First-principles data

Mg₂RuSn (space group P6₃/mmc)
functional: MACE-MPA-0 (machine-learned potential)
volume: 19.8 Å^3/atom

Fr₄ZnAs₂ (space group R-3m)
functional: PET-MAD-S 1.6+D3(BJ) (machine-learned potential)
volume: 44.9 Å^3/atom

akimotoite (MgSiO₃), +4.5% [0001] uniaxial strain
functional: DFT-r2SCAN
volume: 9.0 Å^3/atom
expt.: unstrained MgSiO3 (R-3): volume 8.75 Å³/atom (diffraction)

Nb₅Cr (space group Cmmm), 20 GPa
functional: DFT-PBEsol
volume: 15.1 Å^3/atom

chalcopyrite MgSiN₂ (space group I-42d)
functional: DFT-PBEsol
volume: 10.6 Å^3/atom

MgGeAs₂ (space group I-42d)
functional: DFT-r2SCAN
volume: 24.7 Å^3/atom

K₂NaInI₄ (space group P2/m)
functional: DFT-PBEsol
volume: 39.9 Å^3/atom

W₄Mo₃ (space group R3m)
functional: r2SCAN+D3(BJ)-ATM+SOC
volume: 15.7 Å^3/atom

WMo₂Al (space group Ama2)
functional: DFT-r2SCAN
volume: 15.2 Å^3/atom

MgSnO₃ (space group Amm2)
functional: MACE-MPA-0 (machine-learned potential)
volume: 17.4 Å^3/atom

dolomite CaMgC2O6 (space group R-3), +1% uniaxial strain along [0001]
functional: vdW-DF3-opt1
volume: 10.6 Å^3/atom
expt.: unstrained CaMgC2O6 (R-3): volume 10.72 Å³/atom (diffraction)

CdZn2In2O6 (space group R3m), at 5 GPa
functional: DFT-PBEsol
volume: 13.0 Å^3/atom

B₄NAs₃ (space group Amm2)
functional: r2SCAN-L
volume: 11.8 Å^3/atom

Ag₂ZnPbS₄ (space group I-4)
functional: PET-OMat-S (machine-learned potential)
volume: 24.3 Å^3/atom

RhNiIn₂ (space group Fm-3m)
functional: WC
volume: 15.8 Å^3/atom

CsKIn₂O₂ (space group Cm)
functional: DFT-r2SCAN
volume: 25.9 Å^3/atom